DFT results

DFT-PBEsol gives Cd₂STe (space group P4̄m2, No. 115) (-0.75% isotropic strain within the (001) plane) an isotropic shear modulus μ (Hill approximation) of 14.70 GPa, an E_Hill of 40.23 GPa, an elastic stiffness coefficient c11 of 77.65 GPa, an elastic stiffness coefficient c12 of 31.10 GPa and an elastic stiffness coefficient c13 of 44.57 GPa. DFT-PBEsol gives GaSb (+0.75% isotropic strain within the (110) plane) an isotropic shear modulus μ (Hill approximation) of 30.53 GPa, an E_Hill of 75.87 GPa, an elastic strain energy of 0.781 meV/atom, an average in-plane normal stress (+ tensile, − compressive) of 0.775 GPa, a νH of 0.242 and a longitudinal sound velocity vl (polycrystalline) of 4.033 km/s. Experiment gives unstrained GaSb (F-43m) a Young's modulus of 85 GPa (polycrystal, 298 K) and a longitudinal speed of sound of 4.3 km/s. Experiment gives unstrained GaSb (sphalerite, F-43m) a Poisson's ratio of 0.3. Experiment gives unstrained GaSb (zincblende, F-43m) a shear modulus of 35.4 GPa (isotropic polycrystal average). DFT-PBEsol predicts that B1 CsI has an isotropic shear modulus μ (Hill approximation) of 4.47 GPa, an E_Hill of 11.69 GPa, an elastic stiffness coefficient c11 of 25.01 GPa, an elastic stiffness coefficient c12 of 2.61 GPa, an elastic stiffness coefficient c44 of 2.15 GPa and a highest zone-center phonon frequency of the computed cell of 64.88 1/cm. In experiments on CsI (CsCl type, Pm-3m), the shear modulus is 7.37 GPa (286 K, Hill average from single-crystal constants, ultrasonic pulse). In experiments on CsI (cubic, Pm-3m), the Young's modulus is 18 GPa (293 K, polycrystal average from single-crystal data). PET-OMAD-S (machine-learned potential) predicts that α-GeTe has an isotropic shear modulus μ (Hill approximation) of 27.52 GPa, an E_Hill of 67.18 GPa, an elastic stiffness coefficient c11 of 88.26 GPa, an elastic stiffness coefficient c12 of 20.10 GPa, an elastic stiffness coefficient c13 of 27.52 GPa and an elastic stiffness coefficient c33 of 46.53 GPa. Experimentally, GeTe (R3m) has a shear modulus of 23.4 GPa (ultrasonic pulse-echo time of flight) and a Young's modulus of 50.9 GPa (resonant ultrasound spectroscopy at room temperature). DFT-PBEsol predicts that Be₄Se₃Te (space group P4̄3m, No. 215) has an isotropic shear modulus μ (Hill approximation) of 49.43 GPa, an E_Hill of 121.1 GPa, a highest zone-center phonon frequency of the computed cell of 615.1 1/cm, an energy of mixing ΔE_mix (reference states: BeTe and BeSe, both in space group F4̄3m) of 30.34 meV/atom, a νH of 0.225 and a longitudinal sound velocity vl (polycrystalline) of 5.519 km/s. DFT-PBEsol predicts that GaInN₂ (space group P4̄m2, No. 115) (under uniaxial strain of +2.4% in the [001] direction) has an isotropic shear modulus μ (Hill approximation) of 73.09 GPa, an E_Hill of 189.4 GPa, an elastic stiffness coefficient c11 of 280.0 GPa, an elastic stiffness coefficient c12 of 54.40 GPa and an elastic stiffness coefficient c13 of 122.8 GPa. SevenNet-l3i5 (machine-learned potential) predicts that GaInSb₂ (space group C222, No. 21) has an isotropic shear modulus μ (Hill approximation) of 16.22 GPa, an E_Hill of 43.68 GPa, a νH of 0.346, a longitudinal sound velocity vl (polycrystalline) of 3.191 km/s, a polycrystalline transverse sound velocity of 1.548 km/s and a Debye temperature from elastic wave velocities of 174.3 K. PET-OMAD-S (machine-learned potential) predicts that Ir2CuAl (space group P4/mmm) has an isotropic shear modulus μ (Hill approximation) of 100.1 GPa, an E_Hill of 262.4 GPa, an elastic stiffness coefficient c11 of 396.2 GPa, an elastic stiffness coefficient c12 of 105.5 GPa, an elastic stiffness coefficient c13 of 192.3 GPa and an elastic stiffness coefficient c33 of 312.6 GPa. DFT-PBEsol predicts that AlN₂Sc (space group R3m, No. 160) (under uniaxial strain of -0.8% in the [11̄00] direction) has an isotropic shear modulus μ (Hill approximation) of 55.32 GPa, an E_Hill of 149.6 GPa, an elastic strain energy of 0.522 meV/atom, a σ (uniaxial, tension positive) of -1.612 GPa and a νH of 0.352. DFT-PBEsol predicts that AlAs has an isotropic shear modulus μ (Hill approximation) of 39.41 GPa, an E_Hill of 100.1 GPa, an elastic stiffness coefficient c11 of 107.8 GPa, an elastic stiffness coefficient c12 of 54.61 GPa, an elastic stiffness coefficient c44 of 51.27 GPa and a νH of 0.270. Measurements on AlAs (F-43m) find a shear modulus of 42.4 GPa, a Young's modulus of 116 GPa, a C11 of 119.3 GPa (zinc blende, 300 K), a C12 of 57.2 GPa (zinc blende, 300 K), a C44 of 57 GPa (zincblende, 298 K) and a Poisson's ratio of 0.26 (zincblende). DFT (LDA) predicts that B1 SrTe has an isotropic shear modulus μ (Hill approximation) of 23.50 GPa, an E_Hill of 58.75 GPa, an elastic stiffness coefficient c11 of 96.35 GPa, an elastic stiffness coefficient c12 of 10.56 GPa, an elastic stiffness coefficient c44 of 15.34 GPa and a νH of 0.250. PET-OMAD-S (machine-learned potential) predicts that As₂BGa (space group P4̄m2, No. 115) has an isotropic shear modulus μ (Hill approximation) of 57.24 GPa, an E_Hill of 142.3 GPa, an elastic stiffness coefficient c11 of 178.8 GPa, an elastic stiffness coefficient c12 of 34.09 GPa, an elastic stiffness coefficient c13 of 61.25 GPa and an elastic stiffness coefficient c33 of 161.8 GPa. PET-OMAD-S (machine-learned potential) predicts that half-Heusler CuMgSb has an isotropic shear modulus μ (Hill approximation) of 36.76 GPa, an E_Hill of 93.51 GPa, an elastic stiffness coefficient c11 of 104.9 GPa, an elastic stiffness coefficient c12 of 50.00 GPa, an elastic stiffness coefficient c44 of 44.69 GPa and a νH of 0.272. PET-OMat-S (machine-learned potential) gives PtCuAl3 (space group P3m1) an isotropic shear modulus μ (Hill approximation) of 64.11 GPa, an E_Hill of 163.7 GPa, an elastic stiffness coefficient c11 of 202.2 GPa, an elastic stiffness coefficient c12 of 84.79 GPa, an elastic stiffness coefficient c13 of 64.84 GPa and an elastic stiffness coefficient c33 of 271.0 GPa. PET-OMAD-S (machine-learned potential) predicts that B1 BrCs has an isotropic shear modulus μ (Hill approximation) of 5.51 GPa, an E_Hill of 14.36 GPa, an elastic stiffness coefficient c11 of 28.61 GPa, an elastic stiffness coefficient c12 of 3.80 GPa, an elastic stiffness coefficient c44 of 2.98 GPa and a highest zone-center phonon frequency of the computed cell of 73.07 1/cm. Experimentally, BrCs (Pm-3m) has a shear modulus of 8.8 GPa and a Young's modulus of 22.7 GPa (polycrystal, 260 K, Hill average computed from single-crystal elastic constants). PET-OMAD-S (machine-learned potential) predicts that hcp Ag has an isotropic shear modulus μ (Hill approximation) of 40.85 GPa, an E_Hill of 109.5 GPa, an elastic stiffness coefficient c11 of 173.9 GPa, an elastic stiffness coefficient c12 of 89.48 GPa, an elastic stiffness coefficient c13 of 80.70 GPa and an elastic stiffness coefficient c33 of 183.2 GPa. Experiment gives Ag (Fm-3m) a Young's modulus of 82.7 GPa (293 K, isotropic aggregate). Experiment gives Ag (fcc, Fm-3m) a shear modulus of 30.3 GPa. DFT-PBEsol predicts that TeZn has an isotropic shear modulus μ (Hill approximation) of 24.15 GPa, an E_Hill of 62.74 GPa, an elastic stiffness coefficient c11 of 72.93 GPa, an elastic stiffness coefficient c12 of 41.61 GPa and an elastic stiffness coefficient c44 of 32.29 GPa. When TeZn (F-43m) is measured, the shear modulus is 23.5 GPa, the Young's modulus is 61.3 GPa (bulk sample, nanoindentation), the C11 is 71.34 GPa (cubic, single crystal, 298 K, constant E), the C12 is 40.9 GPa (cubic) and the C44 is 31.1 GPa (cubic, single crystal, 298 K). DFT-PBEsol predicts that YSc2AlN4 (space group Cmmm) has an isotropic shear modulus μ (Hill approximation) of 134.3 GPa, an E_Hill of 330.6 GPa, a νH of 0.231, a longitudinal sound velocity vl (polycrystalline) of 8.915 km/s, a polycrystalline transverse sound velocity of 5.274 km/s and a Debye temperature from elastic wave velocities of 776.1 K. MACE-MPA-0 (machine-learned potential) predicts that Cu₂GaO₄Sc (space group R3̄m, No. 166) (superlattice period 1 + 1) has an isotropic shear modulus μ (Hill approximation) of 45.50 GPa, an E_Hill of 122.3 GPa, an elastic stiffness coefficient c11 of 185.2 GPa, an elastic stiffness coefficient c12 of 77.15 GPa, an elastic stiffness coefficient c13 of 90.42 GPa and an elastic stiffness coefficient c33 of 341.4 GPa. DFT-PBEsol predicts that C₂GeZr (space group P3m1, No. 156) has an isotropic shear modulus μ (Hill approximation) of 54.45 GPa, an E_Hill of 145.8 GPa, an elastic stiffness coefficient c11 of 256.3 GPa, an elastic stiffness coefficient c12 of 93.25 GPa and an elastic stiffness coefficient c13 of 113.2 GPa. DFT-PBEsol gives InAlN2 (space group R3m) an isotropic shear modulus μ (Hill approximation) of 74.81 GPa, an E_Hill of 194.6 GPa, an elastic stiffness coefficient c11 of 278.0 GPa, an elastic stiffness coefficient c12 of 103.7 GPa and an elastic stiffness coefficient c13 of 89.20 GPa. SevenNet-l3i5 (machine-learned potential) gives AlMoTaW (space group F4̄3m, No. 216) an isotropic shear modulus μ (Hill approximation) of 44.24 GPa, an E_Hill of 125.0 GPa, an elastic stiffness coefficient c11 of 261.2 GPa, an elastic stiffness coefficient c12 of 225.4 GPa, an elastic stiffness coefficient c44 of 79.70 GPa and a νH of 0.412. DFT (LDA) gives galena (PbS) (space group Fm3̄m, No. 225) an isotropic shear modulus μ (Hill approximation) of 35.15 GPa, an E_Hill of 89.40 GPa, an elastic stiffness coefficient c11 of 163.8 GPa, an elastic stiffness coefficient c12 of 16.05 GPa, an elastic stiffness coefficient c44 of 20.28 GPa and a highest zone-center phonon frequency of the computed cell of 119.8 1/cm. In experiments on PbS (Fm-3m), the shear modulus is 31.9 GPa (galena, 298 K, isotropic average), the Young's modulus is 84 GPa (cubic, polycrystal, 293 K, isotropic average from single-crystal data), the C11 is 126 GPa (cubic, single crystal, 298 K), the C12 is 29.8 GPa (300 K) and the C44 is 25 GPa (galena, single crystal, 298 K). DFT-PBEsol gives Br₃FK₄ (space group Pm3̄m, No. 221) an isotropic shear modulus μ (Hill approximation) of 9.11 GPa, an E_Hill of 23.16 GPa, a highest zone-center phonon frequency of the computed cell of 153.3 1/cm, a νH of 0.271, a longitudinal sound velocity vl (polycrystalline) of 3.300 km/s and a polycrystalline transverse sound velocity of 1.850 km/s. DFT-PBEsol predicts that antifluorite Mg₂Si has an isotropic shear modulus μ (Hill approximation) of 46.82 GPa, an E_Hill of 110.0 GPa, an elastic stiffness coefficient c11 of 119.6 GPa, an elastic stiffness coefficient c12 of 24.77 GPa, an elastic stiffness coefficient c44 of 46.43 GPa and a νH of 0.175. As measured, it has a shear modulus of 47.6 GPa (single crystal, isotropic average of measured single-crystal elastic constants), a Young's modulus of 110 GPa (resonant ultrasound), a C11 of 121 GPa, a C12 of 22 GPa (single crystal, 298 K, adiabatic), a C44 of 46.4 GPa and a Poisson's ratio of 0.18. DFT-PBEsol predicts that AsK₄PZn (space group R3m, No. 160) has an isotropic shear modulus μ (Hill approximation) of 8.32 GPa, an E_Hill of 21.53 GPa, a highest zone-center phonon frequency of the computed cell of 393.6 1/cm, an energy of mixing ΔE_mix (reference states: K₄ZnP₂ and K₄ZnAs₂, both in space group R3̄m) of 0.867 meV/atom, a νH of 0.294 and a longitudinal sound velocity vl (polycrystalline) of 3.554 km/s. DFT-PBEsol predicts that Sr2NI (space group R-3m) has an isotropic shear modulus μ (Hill approximation) of 27.96 GPa, an E_Hill of 69.93 GPa, an elastic stiffness coefficient c11 of 89.66 GPa, an elastic stiffness coefficient c12 of 29.67 GPa and an elastic stiffness coefficient c13 of 24.33 GPa. DFT-PBEsol predicts that rock-salt MgS has an isotropic shear modulus μ (Hill approximation) of 55.21 GPa, an E_Hill of 134.3 GPa, an elastic stiffness coefficient c11 of 154.4 GPa, an elastic stiffness coefficient c12 of 41.40 GPa, an elastic stiffness coefficient c44 of 54.35 GPa and a highest zone-center phonon frequency of the computed cell of 306.7 1/cm. DFT-PBEsol predicts that As₄GaIn₃ (space group P4̄m2, No. 115) has an isotropic shear modulus μ (Hill approximation) of 28.57 GPa, an E_Hill of 73.68 GPa, an elastic stiffness coefficient c11 of 101.0 GPa, an elastic stiffness coefficient c12 of 28.00 GPa, an elastic stiffness coefficient c13 of 45.68 GPa and an elastic stiffness coefficient c33 of 84.38 GPa. PET-OMAD-S (machine-learned potential) predicts that AlRh (space group R3̄m, No. 166) has an isotropic shear modulus μ (Hill approximation) of 99.10 GPa, an E_Hill of 253.3 GPa, an elastic stiffness coefficient c11 of 299.4 GPa, an elastic stiffness coefficient c12 of 135.8 GPa, an elastic stiffness coefficient c44 of 112.7 GPa and a highest zone-center phonon frequency of the computed cell of 313.7 1/cm. DFT-PBEsol gives BeZn2Se3 (space group I-4m2) an isotropic shear modulus μ (Hill approximation) of 34.16 GPa, an E_Hill of 88.04 GPa, an elastic stiffness coefficient c11 of 121.0 GPa, an elastic stiffness coefficient c12 of 31.03 GPa and an elastic stiffness coefficient c13 of 54.77 GPa. PET-OMAD-S (machine-learned potential) gives CN₃Ti₄ (space group Pm3̄m, No. 221) an isotropic shear modulus μ (Hill approximation) of 182.0 GPa, an E_Hill of 448.9 GPa, an elastic stiffness coefficient c11 of 587.3 GPa, an elastic stiffness coefficient c12 of 126.7 GPa, an elastic stiffness coefficient c44 of 155.4 GPa and a νH of 0.233.